In₂TeS₄ (I4/m, tetragonal), (100)-oriented surface by r²SCAN+rVV10 -> ionization energy 6.32 eV
SnLa₂As (Cmcm, orthorhombic) by r2SCAN -> density 6.26 g/cm³, energy above competing phases 19 meV/atom, cohesive energy 4.86 eV/atom, states at Fermi level 0.52 per eV per atom
Pt₅Se₄ (P2₁/c, monoclinic) by r2SCAN -> theoretical band gap 0.00 eV
Zr₂AsTe (R3m, rhombohedral) by r²SCAN, from the Fermi surface -> mean plasma frequency 4.39 eV
Sr4GaSn3 (Amm2) by r2SCAN -> volume 34.0 Å³/atom
Cd2SiS4 (I-4) by HSE06 -> volume 23.6 Å³/atom
Ni₄MgO₈ (R3̄m, rhombohedral) by HSE06 -> free path beyond which half of the heat is carried at 300 K by the Boltzmann equation in HSE06 74.1 nm, share of the heat-carrying phonons' scattering that is by four-phonon collisions in HSE06 at 300 K 3 %
Hf₃Sc₄O₁₂ (P1̄, triclinic) by HSE06 -> theoretical least direct gap 6.09 eV
BeCu₃Mg₂ (P6₃/mmc, hexagonal) by r2SCAN -> density 5.16 g/cm³, energy above competing phases 8 meV/atom, cohesive energy 3.27 eV/atom, states at Fermi level 0.36 per eV per atom
PdCaBa (P2₁/c, monoclinic) by r2SCAN -> volume 34.0 Å³/atom
Al₃Pt₂ (P3̄m1, trigonal) by r2SCAN -> root-mean-square Fermi velocity 10.59 10⁵ m/s, plasma frequency along a 6.06 eV, plasma frequency along b 6.06 eV, plasma frequency along c 4.29 eV
Hg4BeSe5 (I-4), start: HSE06 by G₀W₀@HSE06 -> least direct gap by G0W0 from HSE06 0.81 eV, excess of the least direct gap over the band gap by G0W0 from HSE06 0.00 eV
Re₄PrSi₂ (Cmmm, orthorhombic) by r²SCAN, from the optical spectrum -> plasma energy of the free electrons 3.59 eV
TiSrGeO₅ (P2₁/c, monoclinic) by Boltzmann equation in r²SCAN -> share of the lattice thermal conductivity that is tunnelling between modes at 300 K by the Boltzmann equation in r2SCAN 17.24 %, ratio of the best direction's lattice thermal conductivity to the worst's at 300 K by the Boltzmann equation in r2SCAN 1.56, lattice thermal conductivity in r2SCAN at 300 K in the worst direction 3.21 W/(m K), mean width of the phonons, as a share of their frequency, at 300 K by the Boltzmann equation in r2SCAN 2.58 %, mean lattice thermal conductivity at 300 K by the Boltzmann equation in r2SCAN 3.99 W/(m K)
Sr(N3)2 (Fddd) by Boltzmann equation in the hybrid HSE06 -> mean width of the phonons, as a share of their frequency, at 300 K by the Boltzmann equation in HSE06 8.35 %
BiPtSb (P2₁3, cubic) by r2SCAN -> volume 24.4 Å³/atom
Al₃Fe₈ (R3̄m, rhombohedral) by r2SCAN -> largest atomic moment 2.66 μB, magnetisation 1.70 T, size of the spin polarisation at Fermi level 52 %, lead of parallel spins over the best other order 40 meV per magnetic atom
BaSiP₂ (I4̄2d, tetragonal), temperature: 600, bands: hse06, carriers: holes, doping: 19 by phonons at Γ and the response to a field (r²SCAN) -> static permittivity, as AMSET was given it 15.1, polar phonon's effective energy 28 meV
Li4Zn(PO4)2 (P21/c), temperature: 300 by Boltzmann equation in the hybrid HSE06 -> mean width of the phonons, as a share of their frequency, at 300 K by the Boltzmann equation in HSE06 2.10 %, share of the lattice thermal conductivity that is tunnelling between modes at 300 K by the Boltzmann equation in HSE06 8.00 %
K2LiInAs2 (Cmce) by r2SCAN -> density 3.61 g/cm³, energy above competing phases -73 meV/atom, cohesive energy 2.63 eV/atom
SnPdMg₂ (F4̄3m, cubic) by r2SCAN -> net moment 0.00 μB/atom
GaCd₂AgS₄ (Pmn2₁, orthorhombic) by HSE06 -> theoretical least direct gap 2.22 eV, density 4.65 g/cm³, energy above competing phases -2 meV/atom; vs experimental value: band gap = 2.28 eV (single crystal, 297 K, optical absorption edge), density = 4.726 g/cm³ (orthorhombic, X-ray density)
aluminum monotelluride (R3m, rhombohedral) by r²SCAN+D4 -> net moment 0.00 μB/atom
RhScGe (Pnma, orthorhombic) by r2SCAN -> lowest optical vibration at Γ 91 cm⁻¹, highest vibration at Γ, without the longitudinal shift 280 cm⁻¹
tetracyanoethylene (P4₂/mnm, tetragonal) by Boltzmann equation in the hybrid HSE06+D3 (remark: relaxed again into space group P2_1/c, with a volume 26% smaller than its try's) -> mean width of the phonons, as a share of their frequency, at 300 K by the Boltzmann equation in HSE06 61.40 %
In₂AgAsTe₂ (I4̄m2, tetragonal) by r2SCAN -> bulk modulus 46 GPa
RuSi₂ (Cmce, orthorhombic) by PBEsol -> volume 13.8 Å³/atom
ordered AlSb₀.₅As₀.₅ (I4̄2d, tetragonal), (110)-oriented surface by r2SCAN -> surface energy 0.72 J/m2
Ti2ZnAl (P4/mmm), (203) surface by r2SCAN -> surface energy 1.88 J/m2
Cu2Sb-type dimanganese antimonide by r2SCAN (remark: the magnetic order is undecided) -> largest atomic moment 4.24 μB, magnetisation 0.18 T, size of the spin polarisation at Fermi level 52 %, lead of parallel spins over the best other order -70 meV per magnetic atom; vs experimental value: ordered moment = 3.87 μB (Cu2Sb type, for Mn, M(II) site), saturation magnetisation = 0.29 T (tetragonal Fe2As type, 298 K)
CrTa₇ (R3̄m, rhombohedral) by r2SCAN -> volume 17.5 Å³/atom
ordered PbZr₀.₅Ti₀.₅O₃ (P4mm, tetragonal) by r2SCAN -> volume 13.8 Å³/atom